DFT results

formula & space group & system & lab value & functional & remark & result \\
\hline
VCoSi & F-43m & - & - & PBEsol & - & elastic stiffness constant C44 118.2 GPa; Poisson's ratio (Hill) 0.273; polycrystalline longitudinal elastic wave velocity v_l 7.776 km s⁻¹; v_t (polycrystal) 4.348 km s⁻¹; Θ_D (elastic) 615.2 K \\
Sc4GaAl2N7 & R3m & - & - & PET-OMat-S+D3(BJ) (machine-learned potential) & - & elastic stiffness constant C44 117.2 GPa \\
Ru8CuAl7 & I4/mmm & - & - & PET-OMat-S (machine-learned potential) & - & elastic stiffness constant C44 128.9 GPa; Poisson's ratio (Hill) 0.289; polycrystalline longitudinal elastic wave velocity v_l 6.314 km s⁻¹; v_t (polycrystal) 3.441 km s⁻¹; Θ_D (elastic) 480.3 K \\
Cd5Mg3S7Se & R3m & - & - & PET-MAD-S 1.6 (machine-learned potential) & - & elastic stiffness constant C44 14.48 GPa; Poisson's ratio (Hill) 0.371; polycrystalline longitudinal elastic wave velocity v_l 4.511 km s⁻¹; v_t (polycrystal) 2.043 km s⁻¹; Θ_D (elastic) 235.3 K \\
InGaP2 & R3m & cell parameters taken from InGaAs2 & - & MACE-MPA-0 (machine-learned potential) & - & elastic stiffness constant C44 26.81 GPa; Poisson's ratio (Hill) 0.214; polycrystalline longitudinal elastic wave velocity v_l 4.580 km s⁻¹; v_t (polycrystal) 2.764 km s⁻¹; Θ_D (elastic) 303.9 K \\
Y4GaN5 & R3m & - & - & PET-MAD-S 1.6 (machine-learned potential) & - & elastic stiffness constant C44 29.20 GPa; Poisson's ratio (Hill) 0.366; polycrystalline longitudinal elastic wave velocity v_l 5.830 km s⁻¹; v_t (polycrystal) 2.679 km s⁻¹; Θ_D (elastic) 350.1 K \\
Fe6Co6PtNi & P4mm & - & - & EAM (force field) & - & elastic stiffness constant C44 124.5 GPa; Poisson's ratio (Hill) 0.340; polycrystalline longitudinal elastic wave velocity v_l 5.349 km s⁻¹; v_t (polycrystal) 2.632 km s⁻¹; Θ_D (elastic) 390.4 K \\
B2 nickel monoaluminide & - & - & C44 = 112.1 GPa (B2), Poisson's ratio = 0.318 (ultrasonic pulse-echo) & r2SCAN & - & elastic stiffness constant C44 135.8 GPa; Poisson's ratio (Hill) 0.295; polycrystalline longitudinal elastic wave velocity v_l 6.894 km s⁻¹; v_t (polycrystal) 3.720 km s⁻¹; Θ_D (elastic) 544.4 K \\
CeCo2GeSi & I4mm & - & - & MACE-MPA-0 (machine-learned potential) & - & elastic stiffness constant C44 76.19 GPa \\
BaAuBi & P63/mmc & - & - & PBEsol & - & elastic stiffness constant C44 22.17 GPa; Poisson's ratio (Hill) 0.273; polycrystalline longitudinal elastic wave velocity v_l 2.858 km s⁻¹; v_t (polycrystal) 1.598 km s⁻¹; Θ_D (elastic) 167.5 K \\
Mg4SnSeTe4 & R3m & - & - & PET-OMAD-S (machine-learned potential) & - & elastic stiffness constant C44 35.87 GPa \\
NbTiCN & P3m1 & - & NbTiCN (alloy, Fm-3m): Poisson's ratio = 0.22 (sound velocity) & MACE-MPA-0 (machine-learned potential) & - & elastic stiffness constant C44 105.2 GPa; Poisson's ratio (Hill) 0.305; polycrystalline longitudinal elastic wave velocity v_l 8.518 km s⁻¹; v_t (polycrystal) 4.513 km s⁻¹; Θ_D (elastic) 679.2 K \\
2H-indium(III) arsenide & - & - & InAs (F-43m): Poisson's ratio = 0.282 (isotropic average of measured elastic constants), Knoop hardness = 330 kgf/mm² (298 K), longitudinal speed of sound = 4.2 km/s, transverse speed of sound = 2.35 km/s; InAs (cubic, F-43m): Debye temperature = 248 K (300 K) & PBE & doubtful & elastic stiffness constant C44 19.90 GPa; Poisson's ratio (Hill) 0.294; Vickers hardness H_V from an empirical formula 3.493 GPa; polycrystalline longitudinal elastic wave velocity v_l 3.858 km s⁻¹; v_t (polycrystal) 2.085 km s⁻¹; Θ_D (elastic) 223.9 K \\
Ga2AlN3 & P3m1 & - & - & PET-MAD-S 1.6+D3(BJ) (machine-learned potential) & - & elastic stiffness constant C44 101.9 GPa; Poisson's ratio (Hill) 0.251; Vickers hardness H_V from an empirical formula 17.84 GPa; polycrystalline longitudinal elastic wave velocity v_l 8.214 km s⁻¹; v_t (polycrystal) 4.737 km s⁻¹; Θ_D (elastic) 705.0 K \\
GaAlNP & P3m1 & - & - & PBEsol & - & elastic stiffness constant C44 48.51 GPa \\
Ba2ZrNbO6 & P4/mmm & - & - & SevenNet-l3i5 (machine-learned potential) & - & elastic stiffness constant C44 63.60 GPa; Poisson's ratio (Hill) 0.283; polycrystalline longitudinal elastic wave velocity v_l 6.385 km s⁻¹; v_t (polycrystal) 3.512 km s⁻¹; Θ_D (elastic) 473.7 K \\
VRuSi & F-43m & - & - & PBEsol & - & elastic stiffness constant C44 45.84 GPa; Poisson's ratio (Hill) 0.409; polycrystalline longitudinal elastic wave velocity v_l 6.141 km s⁻¹; v_t (polycrystal) 2.409 km s⁻¹; Θ_D (elastic) 328.4 K \\
Ga3P2Sb & P3m1 & cell parameters taken from Ga3As2Sb & - & SevenNet-0 (machine-learned potential) & - & elastic stiffness constant C44 21.14 GPa; Poisson's ratio (Hill) 0.187; polycrystalline longitudinal elastic wave velocity v_l 3.623 km s⁻¹; v_t (polycrystal) 2.249 km s⁻¹; Θ_D (elastic) 250.2 K \\
B2 rhodium aluminide & Pm-3m & - & - & LDA & - & elastic stiffness constant C44 118.9 GPa; Poisson's ratio (Hill) 0.305; polycrystalline longitudinal elastic wave velocity v_l 6.514 km s⁻¹; v_t (polycrystal) 3.449 km s⁻¹; Θ_D (elastic) 488.9 K \\
Mg2CuCd & Fm-3m & cell parameters taken from Mg2AuCd & - & PBEsol & - & elastic stiffness constant C44 42.70 GPa; Poisson's ratio (Hill) 0.328 \\
ErNbC2 & R-3m & - & - & MACE-MPA-0 (machine-learned potential) & - & elastic stiffness constant C44 138.3 GPa \\
tungsten mononitride (WN) & P63mc & - & - & PET-MAD-S 1.6 (machine-learned potential) & - & elastic stiffness constant C44 57.19 GPa; Poisson's ratio (Hill) 0.358; polycrystalline longitudinal elastic wave velocity v_l 5.169 km s⁻¹; v_t (polycrystal) 2.428 km s⁻¹; Θ_D (elastic) 356.9 K \\
HfZr2CN2 & I4mm & - & - & MACE-MPA-0 (machine-learned potential) & - & elastic stiffness constant C44 146.0 GPa; Poisson's ratio (Hill) 0.239; polycrystalline longitudinal elastic wave velocity v_l 7.284 km s⁻¹; v_t (polycrystal) 4.265 km s⁻¹; Θ_D (elastic) 611.0 K \\
nickel germanide (NiGe) & Pm-3m & - & - & LDA & - & elastic stiffness constant C44 9.19 GPa \\